Computed values

LaZn2 in Imma
functional: r2SCAN meta-GGA
volume: 21.9 Å³/atom
experiment: volume 23.00 Å³/atom (diffraction)

rock-salt ScN
functional: r2SCAN meta-GGA
elongation of the equilibrium shape: 1
flatness of the equilibrium shape: 1
share of the equilibrium shape on its main form of face: 100 %
mean surface energy of the equilibrium shape: 1.36 J/m²
formation energy of a 5 nm particle: -2.036 eV per atom
sphericity of the equilibrium shape: 0.806

Tl3(CO3)F in #176
functional: r2SCAN meta-GGA
volume: 18.4 Å³/atom
experiment: Tl3(CO3)F (P21/m): volume 18.27 Å³/atom (diffraction)

BaIn4Se7 in #31
functional: r2SCAN+rVV10
density: 5.36 g/cm³
energy above competing phases: 34 meV/atom
cohesive energy: 3.62 eV/atom

Pd6Ag5Sb in #71, (123) surface
functional: RPBE
adsorption energy of O by RPBE: 1.82 eV

K4(CO3)2·3H2O in #15
functional: r2SCAN meta-GGA
calculated band gap: 4.86 eV

Fe6SiB2 in #71
functional: r2SCAN meta-GGA
volume: 10.0 Å³/atom

Gd3AlO in #221
functional: r2SCAN meta-GGA
magnetic moment: 0.00 μB/atom

VCr in #221
functional: RPA on RPBE's orbitals, for PBEsol's lowest face
surface energy by the RPA: 3.14 J/m²

NbW15Rh48 in Fmm2
functional: r2SCAN meta-GGA
volume: 14.1 Å³/atom

Ti4NbC4 in I4/m, (001) surface
functional: the study of adsorption in HSE06+D4 (starting from r2SCAN's structures)
adsorption energy of H by HSE06+D4: -1.19 eV
adsorption energy of N by HSE06+D4: -3.25 eV
adsorption energy of H less that of N by HSE06+D4: 2.06 eV

delta-WN
functional: r2SCAN meta-GGA
magnetic moment: 0.00 μB/atom

V3SiC2 in #194, Fe at an interstitial site (Fe_i)
functional: r2SCAN meta-GGA
volume that one added Fe atom takes up: 11.9 Å³
change of the cell's net moment with one Fe atom added: 1.79 μB

BiScSe3 in #11, neutral vacant Bi site (VBi), Bi-rich regime
functional: r2SCAN+rVV10
formation energy: 2.45 eV

Al2SbP in #160
functional: r2SCAN+rVV10
volume: 24.6 Å³/atom

stannite-type Cu2CdSiTe4
functional: r2SCAN meta-GGA
density: 5.77 g/cm³
energy above competing phases: 10 meV/atom
cohesive energy: 3.06 eV/atom
experiment: density 5.8811 g/cm³ (tetragonal, calculated from X-ray cell)